{"formula": "tetragonal AuCuGeHgS₄", "sg": "I4̄", "xc": "PET-OMAD-S (machine-learned potential)", "remark": "without LO-TO splitting", "highest phonon wavenumber at q = 0 (without LO–TO splitting) [1/cm]": 344}
{"formula": "orthorhombic AlAs₄BIn₂", "sg": "Amm2", "case": "external pressure of 2 GPa", "xc": "PET-OMAD-S (machine-learned potential)", "remark": "without LO-TO splitting", "highest phonon wavenumber at q = 0 (without LO–TO splitting) [1/cm]": 548}
{"formula": "monoclinic ordered Hg₀.₂₅Zn₀.₇₅S", "sg": "Cm", "case": "external pressure of 1.5 GPa", "xc": "MACE-MPA-0 (machine-learned potential)", "remark": "without LO-TO splitting", "highest phonon wavenumber at q = 0 (without LO–TO splitting) [1/cm]": 316}
{"formula": "orthorhombic ordered Zr₀.₅Ti₀.₅Zn₂", "sg": "Pmmm", "xc": "SevenNet-l3i5 (machine-learned potential)", "remark": "without LO-TO splitting", "highest phonon wavenumber at q = 0 (without LO–TO splitting) [1/cm]": 236}
{"formula": "rhombohedral CrF₆Zn", "sg": "R3̄", "xc": "HISS", "remark": "without LO-TO splitting", "highest phonon wavenumber at q = 0 (without LO–TO splitting) [1/cm]": 695}
{"formula": "cubic antiperovskite Ca3GeO", "sg": "Pm-3m", "case": "at 4 GPa", "xc": "DFT-PBEsol", "remark": "without LO-TO splitting", "highest phonon wavenumber at q = 0 (without LO–TO splitting) [1/cm]": 390}
{"formula": "CuGaSeTe", "sg": "I212121", "xc": "DFT-PBEsol", "remark": "without LO-TO splitting", "highest phonon wavenumber at q = 0 (without LO–TO splitting) [1/cm]": 221}
{"formula": "hexagonal KO₂Sc", "sg": "P6₃/mmc", "xc": "DFT-PBEsol", "remark": "without LO-TO splitting", "highest phonon wavenumber at q = 0 (without LO–TO splitting) [1/cm]": 594}
{"formula": "CsCl-type InRh", "sg": "Pm3̄m", "case": "biaxial ε∥ = -3%, (001) plane", "xc": "DFT-HSE06", "remark": "without LO-TO splitting", "highest phonon wavenumber at q = 0 (without LO–TO splitting) [1/cm]": 185}
{"formula": "zinc-blende ZnSe", "sg": "F-43m", "xc": "DFT (LDA)", "remark": "without LO-TO splitting", "highest phonon wavenumber at q = 0 (without LO–TO splitting) [1/cm]": 219, "observed": "highest zone-centre phonon 207 cm⁻¹ (zincblende, Raman scattering)"}
{"formula": "tetragonal CuFSeSr", "sg": "P4/nmm", "case": "uniaxially strained by -1% along [110]", "xc": "HISS", "remark": "without LO-TO splitting", "highest phonon wavenumber at q = 0 (without LO–TO splitting) [1/cm]": 311}
{"formula": "trigonal Ca₂MgTe₃", "sg": "P3̄m1", "xc": "DFT-PBEsol", "remark": "without LO-TO splitting", "highest phonon wavenumber at q = 0 (without LO–TO splitting) [1/cm]": 244}
{"formula": "rhombohedral PtSr₂Zn", "sg": "R3m", "xc": "HSEsol", "remark": "without LO-TO splitting", "highest phonon wavenumber at q = 0 (without LO–TO splitting) [1/cm]": 192}
{"formula": "tetragonal LaLuO₈V₂", "sg": "I4̄m2", "xc": "DFT-HSE06", "remark": "without LO-TO splitting", "highest phonon wavenumber at q = 0 (without LO–TO splitting) [1/cm]": 937}
{"formula": "Co2Si2Ge", "sg": "P-3m1", "xc": "DFT-HSE06", "remark": "without LO-TO splitting", "highest phonon wavenumber at q = 0 (without LO–TO splitting) [1/cm]": 416}
{"formula": "rhombohedral AuSTeY", "sg": "R3̄m", "xc": "vdW-DF2", "remark": "without LO-TO splitting", "highest phonon wavenumber at q = 0 (without LO–TO splitting) [1/cm]": 257}